GaTaC2 (R3m); MACE-MPA-0 (machine-learned potential); GH 57.75 GPa; Young's modulus (Voigt–Reuss–Hill average) 153.8 GPa; elastic constant C11 258.5 GPa; elastic constant C12 107.0 GPa; elastic constant C13 108.5 GPa; elastic constant C33 208.7 GPa
Ga₄AgAu (Pmn2₁); DFT (PBE); average DOS within approximately ±0.4 eV of the Fermi level 0.327 states/eV per atom
Ga₃AlO₆ (R3), +3% equibiaxial strain in (0001); DFT-LDA; volume per atom 9.6 Å3/atom
VSiC₂ (P3m1), in the NbSiC₂ lattice; DFT (PBE); net spin moment 0.23 Bohr magnetons per atom
Hg₄PbS₅ (Imm2), -1% equibiaxial strain in (100); PBE+D3; calculated Eg (direct) 0.831 eV
wurtzite AlSb (P6₃mc); DFT (PBEsol); unit cell dimension a 4.349 Å; c 7.161 Å; volumetric mass density 4.212 g/cm³; mean nearest-neighbor separation 2.668 Å; shortest Sb–neighbor distance in the first coordination shell 2.668 Å; maximum first-shell bond length around antimony 2.678 Å [observed: AlSb (F-43m): density = 4.18 g/cm³ (solid at its melting point)]
zinc-blende SiGe (F-43m); optB88-vdW; volume per atom 22.2 Å3/atom
Sn₂Al₂Sr₃ (Immm), +4.5% biaxial strain parallel to (001), zero out-of-plane strain; MACE-MPA-0 (machine-learned potential); E_strain 29.91 meV atom⁻¹; average in-plane stress (tensile positive) 2.913 GPa
PtHfS₂Se₂, nanosheet; PBE0@PBE (remark: doubtful); VBM depth below vacuum 6.19 eV
Cu₂Cl₃ (R3̄c); DFT-LDA; volumetric mass density 4.573 g/cm³; mean nearest-neighbor separation 2.365 Å; unit cell dimension a 5.984 Å; c 16.40 Å; ⟨d⟩ from the Cu site to its 6 NNs 2.408 Å
cubic Laves phase LaAl2 (Fd-3m); WC; calculated bandgap energy 0.00 eV [observed: band gap = 0 eV (a metal, no gap)]
Pt3TeSSe4, sheet, +1.6% uniaxial strain along a shortest lattice vector, other dimensions held; DFT (PBE) (remark: doubtful); VBM depth below vacuum 5.82 eV